DFT results

At the HSE06 level, B1 In3 P2 Sb2 (Cm) shows a volume per atom of 25.6 A^3/atom.
According to PBEsol, K2ThPbSeS3 (Pm) has a calculated band gap of 1.75 eV.
At the r²SCAN level, Mg2 Si1 (Fm-3m) (biaxially strained by -1% in the (111) plane) shows a volume per atom of 20.8 A^3/atom. Experimentally, unstrained Mg2 Si1 (Fm-3m) has a volume of 21.22 Å³/atom (diffraction).
According to PBEsol, Ga1 Mn2 W1 (Fm-3m) has a net spin moment of 0.22 Bohr magnetons per atom.
At the HSE06 level, B4 Cr1 (Immm) (under uniaxial strain of +1.6% in the [100] direction) shows a calculated band gap of 0.00 eV.
According to r²SCAN, Ba2 Ge1 S4 (Ama2) (fixed Ba2SiS4 cell) (remark: without LO-TO splitting) has a highest-frequency Γ mode without LO–TO splitting of 389 cm^-1.
According to PET-MAD-S 1.6 (machine-learned potential), Pd1 V4 (I4/mmm) has a volume per atom of 13.6 A^3/atom.
At the HSEsol level, Cd1 In1 Ni1 Pd1 (F-43m) shows a calculated band gap of 0.00 eV.